Simulation summary

Crystal  Symmetry  System  Functional  Remark  Magnetic moment per atom [μ_B/atom]  measured
Ni18Al4GaSi  I4/mmm  -  TASK  -  0.19  -
CoSn  -  (10-10) film, about 10 Å thick, with Pb for the outermost Sn  BEEF-vdW  -  0.44  -
Fe2PdNi6  -  (001) film, about 7 Å thick (on the ordered crystal's own axes), with Pt for the outermost Ni  r2SCAN meta-GGA  -  1.16  -
Mn2GeBr6  C2/m  -  rVV10  -  1.11  -
EuAu2Ge2  Fmmm  -  r2SCAN meta-GGA  -  1.37  -
CoPt2Ni2  R3m  (11-20) surface, 9.2 Å film  DFT (PBEsol)  -  0.76  -
Cs2TlMnCl6  -  (110) film, about 8 Å thick (on the ordered crystal's own axes), with Br for the outermost Cl  DFT (PBEsol)  -  0.40  -
CoPd3 (11-20) surface  R-3m  4.0 Å film  r2SCAN meta-GGA  -  0.83  -
Sr2MnTeO6  I4/m  (100) surface, 11.2 Å film  r2SCAN meta-GGA  not the ground state  0.40  -
CrGeO4 (110) surface  I4_1md  8.8 Å film  BEEF-vdW  -  0.33  -
NdAlH6 (11-20) surface  R-3m  15.7 Å film  DFT (PBEsol)  doubtful  0.23  -
La3FeC3  Cmcm  -  HSE12s  -  0.29  -
MnPt4Ni4  I4/mmm  -  DFT (PBEsol)  -  0.73  -
CoNi  Pnma  -  r²SCAN+rVV10  -  1.30  CoNi (alloy, Fm-3m): saturation moment per atom 1.235 μB (magnetic induction)
K2UF6 (potassium hexafluorouranate(IV))  P-62m  (10-10) surface, 11.3 Å film  r2SCAN meta-GGA  -  0.22  -
PtPdNi2  R3m  -  HSE06 hybrid DFT  -  0.64  -
USn3 (111) surface  Pm-3m  5.2 Å film  DFT (PBEsol)  not the ground state; doubtful  0.68  -
GdPt2In  -  (10-10) film, about 8 Å thick  r2SCAN meta-GGA  -  1.82  -
Eu2PBr  R-3m  -  TM  -  3.48  -
Fe3Pt4Ni2  C2/m  (100) surface, 7.8 Å film  r2SCAN meta-GGA  -  1.45  -
V2CrS6  C2/m  -  HSE06+D3(BJ)  -  0.46  -
Co2PtNi2 (001) surface  C2/m  12.1 Å film  DFT (PBEsol)  -  1.07  -
Cs2VCl4Br2  I4/mmm  -  DFT-LDA  -  0.11  -
Co2Pt (100) surface  C2/m  11.6 Å film  HSE06 hybrid DFT  -  1.58  -